BiNbZr3 (space group C2/m, no. 12) was studied in r2SCAN, where its lattice constant a equals 11.14 Å, its lattice constant b equals 3.696 Å, its lattice constant c equals 11.15 Å, its density equals 8.355 g/cm³, its mean distance to the nearest neighbour equals 2.958 Å and its β of the conventional cell equals 94.50 °.
Within r2SCAN+D3(BJ), ordered GaSe0.5S0.5 (space group P2/m, no. 10) is found to have a lattice constant a of 6.357 Å, a lattice constant b of 3.680 Å, a lattice constant c of 8.167 Å, a density of 4.495 g/cm³, a mean distance to the nearest neighbour of 2.363 Å and a β of the conventional cell of 104.4 °.
A (100) film of Ta4W (about 7 Å thick ({210} on the underlying cubic axes)) was studied in PBEsol, where its lattice constant a equals 3.233 Å, its lattice constant b equals 7.299 Å, its mean distance to the nearest neighbour equals 2.702 Å and its height between the outermost atoms equals 6.145 Å.
Al3Ag4 (space group R3, no. 146) was studied in r2SCAN, where its lattice constant a equals 7.594 Å, its lattice constant c equals 6.896 Å, its density equals 7.412 g/cm³, its mean distance to the nearest neighbour equals 2.761 Å and its mean distance from Ag to its 12 nearest neighbours equals 2.862 Å.
Within r2SCAN, Sn_{Al} (site 1 of 2) in Al2In5P7 (space group P1, no. 1) (1 out of 4) is found to have a lattice constant a of 4.150 Å, a lattice constant b of 7.105 Å, a lattice constant c of 12.31 Å, a mean distance from the doped site to its 4 nearest neighbours of 2.584 Å and a change in volume per atom of 2.348 %.
Within r2SCAN, Ga3P2As (space group Pmn2_1, no. 31) is found to have a lattice constant a of 3.905 Å, a lattice constant b of 11.73 Å and a lattice constant c of 5.514 Å.
Within r2SCAN, N_{O} (site 4 of 4) in scandium tantalate (ScTaO4) (space group P2_1, no. 4) (12.5% N doping) is found to have a lattice constant a of 5.027 Å, a lattice constant b of 5.082 Å, a lattice constant c of 5.321 Å and a change in volume per atom of 2.173 %.
Within r2SCAN, Ti_{Pt} (next to 2 Cu and 10 Pt) in CuPt7 (space group Fm-3m, no. 225) (1 out of 28) is found to have a lattice constant a of 7.803 Å, a mean distance from the doped site to its 12 nearest neighbours of 2.722 Å and a change in volume per atom of -0.084 %.
Within r2SCAN+D3(BJ), Te_{I} (next to 2 Cd) in ordered Cd0.5Zn0.5I2 (space group P-4m2, no. 115) (1 out of 16) is found to have a lattice constant a of 4.249 Å, a lattice constant c of 12.75 Å, a mean distance from the doped site to its 2 nearest neighbours of 2.766 Å and a change in volume per atom of -0.395 %.
Within PBEsol, Bi substituting for Se (site 1 of 3) in Ag3PSe4 (space group Pmn21) (1 in 16) is found to have a lattice constant a of 7.704 Å, a lattice constant b of 7.409 Å, a lattice constant c of 6.512 Å, a mean distance from the doped site to its nearest neighbour of 2.672 Å and a change in volume per atom of -0.243 %.
Within r2SCAN, Pd_{Ni} (site 2 of 2) in SnInNi6 (space group P-6m2, no. 187) (1 out of 18) is found to have a lattice constant a of 5.286 Å, a lattice constant c of 4.215 Å, a mean distance from the doped site to its 12 nearest neighbours of 2.657 Å and a change in volume per atom of 1.696 %.
Cs3BAs2 (space group C2/c, no. 15) was studied in HSE06, where its lattice constant a equals 10.14 Å, its lattice constant b equals 9.997 Å, its lattice constant c equals 10.12 Å, its density equals 3.862 g/cm³, its mean distance to the nearest neighbour equals 2.688 Å and its β of the conventional cell equals 110.2 °. Measurements on Cs3BAs2 (monoclinic) find a density of 3.929 g/cm³ (single crystal, X-ray density).
Ta substituting for Ti (next to 12 Ti) in Ti4Zn (space group I4/mmm) (1 in 20) was studied in r2SCAN, where its lattice constant a equals 2.895 Å, its lattice constant c equals 19.80 Å, its mean distance from the doped site to its 12 nearest neighbours equals 2.911 Å and its change in volume per atom equals 0.087 %.
NaGeP (space group P6_3mc, no. 186) was studied in r2SCAN, where its lattice constant a equals 3.644 Å and its lattice constant c equals 11.27 Å.
BaCaIrGa (space group R3m) was studied in r2SCAN, where its lattice constant a equals 4.331 Å, its lattice constant c equals 24.11 Å, its density equals 5.588 g/cm³, its mean distance to the nearest neighbour equals 2.851 Å and its shortest distance between two atoms equals 2.501 Å.
Within r2SCAN, Pd3Co (space group I4/mmm, no. 139) is found to have a lattice constant a of 3.825 Å and a lattice constant c of 7.767 Å.
A (010)-oriented film of Ga3PAs2 (film thickness ca. 10 Å, Miller–Bravais indices {10-10} in the underlying hexagonal lattice) was studied in PBEsol, where its lattice constant a equals 3.939 Å, its lattice constant b equals 6.483 Å, its mean distance to the nearest neighbour equals 2.376 Å and its height between the outermost atoms equals 8.457 Å.
Within r2SCAN+rVV10, SnZrHf2Se8 (space group C2/m, no. 12) is found to have a lattice constant a of 13.14 Å, a lattice constant b of 7.580 Å, a lattice constant c of 7.689 Å, a density of 6.320 g/cm³, a mean distance to the nearest neighbour of 2.679 Å and a β of the conventional cell of 124.7 °.
As_{Se} (site 1 of 4) in Cd3MgSe2Te2 (space group P3m1, no. 156) (1 out of 12) was studied in r2SCAN, where its lattice constant a equals 4.450 Å, its lattice constant c equals 29.31 Å, its mean distance from the doped site to its 4 nearest neighbours equals 2.595 Å and its change in volume per atom equals -0.277 %.
Zr substituting for Mo in MgMoN2 (space group P63/mmc) (1 in 8) was studied in r2SCAN, where its lattice constant a equals 2.945 Å, its lattice constant c equals 10.50 Å, its mean distance from the doped site to its 6 nearest neighbours equals 2.184 Å and its change in volume per atom equals 2.290 %.
Within r2SCAN, ordered Mg1.5Zn1.5La (space group R3m, no. 160) is found to have a lattice constant a of 5.067 Å and a lattice constant c of 24.81 Å.
Within r2SCAN, L12 Ni3Ge (space group Pm-3m) is found to have a lattice constant a of 3.534 Å, a density of 9.355 g/cm³, a mean distance to the nearest neighbour of 2.499 Å and a mean distance from Ge to its 12 nearest neighbours of 2.499 Å. Measurements on Ni3Ge (Pm-3m) find a = 3.572 Å.
Ti substituting for V (site 1 of 3) in V3RuRh4 (space group Amm2) (1 in 12) was studied in r2SCAN (remark: doubtful: the cells may be in different spin or electronic states, so their differences needn't come from the stated change), where its lattice constant a equals 4.290 Å, its lattice constant b equals 5.425 Å, its lattice constant c equals 9.340 Å, its mean distance from the doped site to its 12 nearest neighbours equals 2.696 Å and its change in volume per atom equals 1.201 %.
Ag_{Sr} (site 2 of 2) in TlSr2NaCl6 (space group R3, no. 146) (1 out of 8) was studied in r2SCAN, where its lattice constant a equals 7.396 Å, its lattice constant c equals 19.48 Å, its mean distance from the doped site to its 6 nearest neighbours equals 2.670 Å and its change in volume per atom equals -2.746 %.